Calculated properties

Mg3Cd3S4Se2 [Cm], neutral Cd-on-Mg antisite (next to 5 S and 1 Se), 36-atom cell
functional: HSE06@PBE
computed widest band gap in the vicinity of the Fermi level: 1.329 eV
computed energy gap between occupied and unoccupied states: 1.329 eV

TaNbC2 [R-3m], (11-20) surface, 9.5 Å film
functional: PBEsol
electron work function: 4.16 eV

rhombohedral GeSb2SeTe3 [R3m]
functional: rev-vdW-DF2
E_form: -0.15 eV per atom

rhombohedral Ga2Li3 [R-3m]
functional: PBEsol
E_form: -0.32 eV per atom

ordered PtGe0.5Si0.5, (100) surface slab, about 7 Å thick (on the ordered crystal's own axes)
functional: HSE03
computed electronic band gap: 0.00 eV

monoclinic TaAgCu2S2Te2 [P2]
functional: PET-OMat-S (machine-learned potential)
shear modulus (VRH average): 18.24 GPa
E_Hill: 45.53 GPa
highest Gamma-point phonon wavenumber of the calculated cell: 388.6 cm⁻¹
E_mix (ref. Cu3TaS2Te2 and Ag3TaS2Te2, both Cmm2): -9.626 meV per atom

tetragonal ZrGeO4 [I-4m2], (100) face, 7.7 Å film
functional: PBE
computed direct band gap: 2.986 eV

trigonal AlGa2PSb2 [P3m1], (11-20) face, 6.3 Å film
functional: PBEsol
electron affinity χ: 4.91 eV

cubic Ga2PtLi [Fm-3m], magnesium-for-gallium substitution (MgGa), 1 in 16
functional: PBEsol
near-Fermi-level density of states (DOS, window half-width ≈ 0.4 eV): 0.237 states/eV per atom

Fe4Co [R-3m], (10-11) surface, 4.2 Å film
functional: PBE
remark: doubtful
electron work function: 4.85 eV

trigonal ordered Ga0.5Al0.5Sb [P3m1], neutral antimony-on-gallium antisite (SbGa) (site 3 of 3), 36-atom cell
functional: PBEsol
mean outward NN displacement Δr around the defect: 0.263 Å
largest host-atom relaxation distance: 0.316 Å

tetragonal In5P3Bi2 [I-4m2], (100) face, 8.8 Å film
functional: r2SCAN
valence band maximum below the vacuum level: 4.45 eV

WMo3SeTe7 [Pm], sheet, 2 layers
functional: PBE+D3(BJ)
near-Fermi-level density of states (DOS, window half-width ≈ 0.2 eV): 0.307 states/eV per atom

orthorhombic ordered InP0.6Sb0.4 [Imm2]
functional: PET-OMAD-S (machine-learned potential)
Debye characteristic temperature from elastic data: 232.0 K

tetragonal ordered AlP0.5As0.5 [P-4m2], neutral aluminum monovacancy (VAl), 32-atom cell
functional: PBEsol
mean outward NN displacement Δr around the defect: -0.140 Å
largest host-atom relaxation distance: 0.265 Å

trigonal ordered In0.5Al0.5P [P3m1], (11-20) face, 14.0 Å film
functional: HSE06@PBE
computed direct band gap: 2.389 eV
experiment: In0.5Al0.5P (alloy, F-43m): smallest direct gap = 2.69 eV (film, 5 K)

monoclinic ZrHfSe2Te2 [P2/m], ultrathin sheet, 2 layers
functional: rev-vdW-DF2
near-Fermi-level density of states (DOS, window half-width ≈ 0.2 eV): 0.176 states/eV per atom

monoclinic TiZrSe3Te [Pm], ultrathin sheet, 5 layers
functional: PBE+D3(BJ)
energy of cleavage: 0.54 J m⁻²

H4NBr [P-43m], (110) surface, 8.4 Å film
functional: PBEsol
surface formation energy: 0.19 J m⁻²

monoclinic MnC2O6 [P21/c]
functional: PBE+D3(BJ)
mean interlayer d-spacing: 4.795 Å

Cd6Te3SSe2 [Cm]
functional: PBE
V/N: 32.2 Å^3/atom

6H-SiC, antimony-for-silicon substitution (SbSi) (site 2 of 3), 1 in 24
functional: vdW-DF2
remark: doubtful
M_tot per cell: 0.382 Bohr magnetons
highest spin moment of any atom: 0.041 Bohr magnetons

cubic Au [Fm-3m], (111) face, 7.1 Å film
functional: PW91
near-Fermi-level density of states (DOS, window half-width ≈ 0.2 eV): 0.315 states/eV per atom

Lu2SO2 [Ima2]
functional: PBEsol
E_form: -3.03 eV per atom